{"compound": "LuIn₂Te₂S₂", "space_group": "Cm, monoclinic", "method": "hybrid DFT (HSE06)", "average volume per atom [Å³ per atom]": 28}
{"compound": "strontium zinc oxide", "space_group": "Cmcm, orthorhombic", "method": "MACE-MPA-0 (machine-learned potential)", "average volume per atom [Å³ per atom]": 14, "lab value": "SrZnO2 (Pnma): volume = 13.90 Å³/atom (diffraction)"}
{"compound": "Zr₈Ni₃Ge", "space_group": "P422, tetragonal", "method": "r2SCAN+rVV10", "average volume per atom [Å³ per atom]": 19}
{"compound": "TiIr₅P", "space_group": "P4/mmm, tetragonal", "method": "mBEEF", "average volume per atom [Å³ per atom]": 14}
{"compound": "AuSb2", "space_group": "Pnnm", "method": "SCAN+rVV10", "average volume per atom [Å³ per atom]": 26, "lab value": "AuSb2 (Fm-3m): volume = 24.57 Å³/atom (diffraction)"}
{"compound": "Cu₂AuSbSe₄", "space_group": "I-42m, tetragonal", "method": "HISS", "average volume per atom [Å³ per atom]": 24}
{"compound": "W₄Ti₂C₃Si₃", "space_group": "P3m1, trigonal", "method": "DFT (LDA)", "average volume per atom [Å³ per atom]": 12}
{"compound": "LiAlTe2", "space_group": "I-42d", "method": "AM05", "average volume per atom [Å³ per atom]": 30}
{"compound": "InGaAl₂Sb₄", "space_group": "P-4m2, tetragonal", "system": "at 2 GPa", "method": "LAK", "average volume per atom [Å³ per atom]": 31}
{"compound": "Hf₂ZrSe₆", "space_group": "R-3, rhombohedral", "method": "r2SCAN+D3(BJ)", "average volume per atom [Å³ per atom]": 25}
{"compound": "Al4N2PAs", "space_group": "I-4", "method": "DFT (r2SCAN)", "average volume per atom [Å³ per atom]": 15}
{"compound": "V₂TiSiC₄", "space_group": "P3m1, trigonal", "system": "+1.5% uniaxial strain along [0001]", "method": "DFT-PBEsol", "average volume per atom [Å³ per atom]": 11}
{"compound": "Ga2AlPAs2", "space_group": "P3m1", "method": "hybrid DFT (HSE06)", "average volume per atom [Å³ per atom]": 22}
{"compound": "AlB2N3", "space_group": "Cmc21", "method": "DFT (r2SCAN)", "average volume per atom [Å³ per atom]": 7}
{"compound": "K3TeO3F3", "space_group": "R3", "method": "MS0", "average volume per atom [Å³ per atom]": 17}
{"compound": "Na₄SeS", "space_group": "Pmmn, orthorhombic", "system": "2 + 2 superlattice", "method": "PET-MAD-S 1.6+D3(BJ) (machine-learned potential)", "average volume per atom [Å³ per atom]": 24}
{"compound": "GaB₂NAs₂", "space_group": "P3m1, trigonal", "method": "DFT-PBEsol", "average volume per atom [Å³ per atom]": 13}
{"compound": "C49 hafnium digermanide", "system": "-4.5% biaxial strain in the (010) plane", "method": "vdW-DF3-opt1", "average volume per atom [Å³ per atom]": 17, "lab value": "unstrained HfGe2 (Cmcm): volume = 18.03 Å³/atom (diffraction)"}
{"compound": "CaLaZnNbO₆", "space_group": "P1, triclinic", "method": "DFT (r2SCAN)", "average volume per atom [Å³ per atom]": 12}
{"compound": "Ti₃TaIn₂C₂", "space_group": "P3m1, trigonal", "method": "DFT (r2SCAN)", "average volume per atom [Å³ per atom]": 15}
{"compound": "RbPtO₆I", "space_group": "P312, trigonal", "system": "-1.6% biaxial strain in the (11-20) plane", "method": "vdW-DF", "average volume per atom [Å³ per atom]": 18}
{"compound": "SnSi₃", "space_group": "R3m, rhombohedral", "method": "hybrid DFT (HSE06)", "average volume per atom [Å³ per atom]": 23}
{"compound": "NbMoSi", "space_group": "P-62m, hexagonal", "method": "MS2", "average volume per atom [Å³ per atom]": 15}
{"compound": "CaZrGa", "space_group": "P4/nmm, tetragonal", "method": "DFT-PBEsol", "average volume per atom [Å³ per atom]": 25}